DFT-r2SCAN run on tetragonal MgSb₂O₆ [#136] finished: mean atomic volume = 11.2 Å^3/atom; vs lab value: volume = 10.97 Å³/atom (diffraction)
HSE06+D3 run on rhombohedral Hg₃B₂F₈S₂ [#166] finished: mean atomic volume = 18.8 Å^3/atom
DFT-r2SCAN run on monoclinic AgCa₈Ba₇O₁₆ [#6] finished: mean atomic volume = 17.4 Å^3/atom
r2SCAN+rVV10 run on In2V3Cl8 [P63mc] finished: mean atomic volume = 26.2 Å^3/atom
DFT-HSE06 run on trigonal Bi₂Ca₇TeI₆ [#162] finished: mean atomic volume = 38.7 Å^3/atom
DFT-r2SCAN run on monoclinic AgPH₂S [#14] finished: mean atomic volume = 15.6 Å^3/atom
DFT-r2SCAN run on orthorhombic In₂AuPdRh [#65] finished: mean atomic volume = 17.1 Å^3/atom
r2SCAN+U+rVV10 run on Cu3Si4O10(OH)2 [P-1] finished: mean atomic volume = 10.7 Å^3/atom